Computed values

DFT-r2SCAN gives SnSiO₄ (I4₁/amd, No. 141) an E_form of -2.30 eV per atom.

r²SCAN+U gives KVMoF₆ (P4₂/mmc, No. 131) an E_form of -2.95 eV per atom.

DFT-PBE predicts that TiMoOBr₇ (Fmm2, No. 42) has an E_form of -1.05 eV per atom.

DFT-PBE gives K₅CuSb₂ (R-3m, No. 166) a volumetric mass density of 2.82 g/cm3, a decomposition energy (negative if stable) of -1 meV/atom and an atomisation energy per atom of 2.03 eV per atom.

r²SCAN+U gives CuMnCrO₄ (P2/m, No. 10) a volumetric mass density of 4.64 g/cm3.

HSE06 with spin-orbit coupling predicts that cubic perovskite PbHfO₃ has a calculated electronic band gap of 3.12 eV. In the lab, PbHfO3 (perovskite, Pbam) shows a band gap of 3.4 eV (optical measurement).

DFT-r2SCAN predicts that CuMn7O12 (Im-3) has a maximum on-site magnetic moment of 3.32 Bohr magnetons, a spontaneous magnetization of 1.57 T, a magnitude of the spin polarisation of the Fermi-level density of states of 100 % and an energy advantage of parallel spin alignment over the best alternative arrangement of 61 meV per magnetic atom.

DFT-HSE06 predicts that AgBaLaTe3 (Cmcm) has a calculated electronic band gap of 1.61 eV.

DFT-r2SCAN predicts that Nb₃Hg (Pm-3n, No. 223) has a net spin moment of 0.17 μ_B/atom.

r²SCAN+rVV10 gives Sr₄OI₆ (P6₃mc, No. 186) an E_form of -2.19 eV per atom.

r²SCAN+rVV10 gives RbAlGe₂O₆ (C2/m, No. 12) a compression modulus of 79 GPa.

DFT-r2SCAN predicts that Ta₃CAs (Cmcm, No. 63) has a net spin moment of 0.00 μ_B/atom.

DFT-PBE predicts that TbOs₂Si₂ (I4/mmm, No. 139) has a cell volume per atom of 16.9 A^3/atom. When it is measured, the volume is 16.62 Å³/atom (diffraction).

DFT-r2SCAN gives Sc₅NiTl₃ (P6₃/mcm, No. 193) a net spin moment of 0.00 μ_B/atom.

DFT-PBE predicts that NbPtSi (Pnma, No. 62) has a shear modulus μ of 82.3 GPa and a Young modulus of 219 GPa.

r²SCAN+rVV10 predicts that LaBiTe (P4/nmm, No. 129) has an E_form of -1.43 eV per atom.

r²SCAN+rVV10 gives K₄WO₄Te (Pm, No. 6) a net spin moment of 0.00 μ_B/atom.

r²SCAN+D4 gives Hg₃N₂ (R-3m, No. 166) an E_form of 0.81 eV per atom. When Hg3N2 (phase not stated) is measured, the formation enthalpy is 16 kJ/mol (298 K).

r²SCAN+rVV10 predicts that K2MnTe2 (Ibam) has a volumetric mass density of 3.64 g/cm3, a decomposition energy (negative if stable) of -37 meV/atom and an atomisation energy per atom of 3.14 eV per atom.

DFT-r2SCAN predicts that NaCl-type WN has a volumetric mass density of 16.16 g/cm3, a decomposition energy (negative if stable) of 786 meV/atom, an atomisation energy per atom of 6.07 eV per atom and an electronic density of states at the Fermi level N(E_F) of 0.65 per eV per atom. When WN (phase not stated) is measured, the density is 15940 kg/m³, or 15.94 g/cm³.

r²SCAN+U predicts that MnZr₂Cl₆ (P-3m1, No. 164) has a net spin moment of 0.00 μ_B/atom.

DFT-PBE gives beta-B₂O₃ a cell volume per atom of 7.7 A^3/atom. Measurements on B2O3 (P3121) find a volume of 9.05 Å³/atom (diffraction).

r²SCAN+rVV10 gives KBr₂F (P4/mmm, No. 123) a net spin moment of 0.00 μ_B/atom.

DFT-HSE06 predicts that Cu₂(CO₃)Br₂ (C2, No. 5) has an E_form of -0.82 eV per atom.

r²SCAN+rVV10 predicts that MnSbF₅ (P-1, No. 2) has a volumetric mass density of 4.77 g/cm3, a decomposition energy (negative if stable) of 38 meV/atom and an atomisation energy per atom of 4.17 eV per atom.

DFT-r2SCAN gives Fe2IrSi (F-43m) a cell volume per atom of 12.2 A^3/atom.

DFT-r2SCAN gives Li₂Ni₅O₇ (C2/m, No. 12) a net spin moment of 0.00 μ_B/atom.

DFT-r2SCAN gives Ti₆InPb (R-3m, No. 166) a compression modulus of 106 GPa.

r²SCAN+U predicts that Fe₄SiO₅(PO₄)F (Cc, No. 9) has a cell volume per atom of 11.2 A^3/atom.

DFT-r2SCAN predicts that hexagonal MnFeP has a maximum on-site magnetic moment of 3.14 Bohr magnetons, a spontaneous magnetization of 1.53 T, a magnitude of the spin polarisation of the Fermi-level density of states of 18 % and an energy advantage of parallel spin alignment over the best alternative arrangement of 157 meV per magnetic atom. Experimentally, MnFeP (Pnma) has an ordered moment of 2.6 μB (for Mn).

DFT-r2SCAN gives BaThO₃ (Pm-3m, No. 221) a cell volume per atom of 19.1 A^3/atom. When it is measured, the volume is 17.98 Å³/atom (diffraction).

DFT-r2SCAN predicts that Hg₂RhTaO₆ (R32, No. 155) has a cell volume per atom of 12.0 A^3/atom.